[r²SCAN] hexagonal Ti2Co3Si [No. 194], Mn_Ti, on 1 of 12 sublattice sites: substitution energy E_sub = 0.7 eV
[GGA-PBEsol] hexagonal Sc3ZnN2 [No. 194]: unit-cell parameter a = 3.166 Å, cell parameter along the c axis = 19.34 Å
[r²SCAN] trigonal InGaPSb(11-20) surface [No. 156], 4.2-Å-thick slab: surface energy γ = 0.3 J/m^2
[GGA-PBEsol] triclinic SnGe3STe2Se [No. 1]: average distance d_avg from Se to the 6 nearest atoms = 2.880 Å
[r²SCAN] orthorhombic Bi2SiO5 [No. 36]: formation energy from the elements = -2.0 eV atom⁻¹
[r²SCAN+SOC] In4N3As [Cm], Ge substituting for In (next to 4 N), 1 in 16: N(E) within ~0.4 eV of EF = 0.082 states/eV per atom
[HSE12] Ca2PbSnO6, (010) slab, with a thickness of about 12 Å, orientation given in the ordered crystal's own axes: computed smallest valence-to-conduction band gap at the same k-point = 2.653 eV
[r²SCAN] tetragonal Sc2Rh5GaB2 [No. 127]: unit-cell parameter a = 9.258 Å, cell parameter along the c axis = 3.059 Å [measured: a = 9.253, c = 3.05 Å (diffraction)]
[LDA] Li12TaBi3O16 [R3m] (remark: doubtful: it includes the strain energy of another functional's geometry): formation energy from the elements = -2.0 eV atom⁻¹
[LDA] GaAl4PAs4 [P1], Sb substituting for As (site 4 of 4), 1 in 12 (remark: doubtful: it includes the strain energy of another functional's geometry): substitution energy E_sub = 0.8 eV
[HSE] rhombohedral InAlO2 [No. 166], v_In×, pure-element reservoirs, 28-atom supercell (remark: doubtful: it includes the strain energy of another functional's geometry): E_f = 3.0 eV
[PET-MAD-S 1.6 (machine-learned potential)] trigonal Pt5SSe9 [No. 156], v_Se× (site 1 of 9), pure-element reservoirs, 45-atom supercell (remark: doubtful: it includes the strain energy of another functional's geometry): E_f = 1.9 eV
[DD-r²SCANH] trigonal MgCdZnSe3 [No. 156], v_Mg×, 54-site supercell: computed largest energy gap near the Fermi level = 1.655 eV, M_tot per cell = 2 Bohr magnetons, maximum site-projected spin moment = 0.440 Bohr magnetons
[PET-MAD-S 1.6 (machine-learned potential)] triclinic Ag2ZnAsSe3S [No. 1]: K0 = 50 GPa
[EV93] rhombohedral Ag5Cu3 [No. 160]: N(E) within ~0.2 eV of EF = 0.279 states/eV per atom
[EAM (force field)] tetragonal Fe4Pt(110) surface [No. 87], 13.8-Å-thick slab: surface energy γ = 2.1 J/m^2
[r²SCAN+rVV10] orthorhombic BaYNO [No. 29]: formation energy from the elements = -2.3 eV atom⁻¹
[SevenNet-l3i5 (machine-learned potential)] hexagonal CrNi5 [No. 189] (remark: without LO-TO splitting): highest Γ-point phonon frequency = 307 cm⁻¹
[r²SCAN] tetragonal Pt2CuAl3 [No. 115], v_Al× (next to 5 Al, 1 Cu and 4 Pt), 24-site supercell: average displacement of first-nearest-neighbor atoms away from the defect site = -0.009 Å, displacement d_max of the most displaced host atom = 0.067 Å
[HSE] rhombohedral TaNb2WC4(11-20) surface [No. 160], 6.3-Å-thick slab: computed band gap Eg = 0.0 eV
[OFR2] tetragonal SrPdZnSn2(100) surface [No. 129], 9.1-Å-thick slab (remark: doubtful): N(E) within ~0.2 eV of EF = 0.560 states/eV per atom
[HSE] tetragonal Y5Sn3(101) surface [No. 140], 10.8-Å-thick slab: electron work function = 3.4 eV
[r²SCAN] monoclinic Ti3VPdSi3 [No. 6], Va_Pd×, pure-element reservoirs, 32-atom supercell: E_f = 1.7 eV
[HSE] orthorhombic Ag3PTe4(110) surface [No. 31], 11.3-Å-thick slab: computed smallest valence-to-conduction band gap at the same k-point = 1.528 eV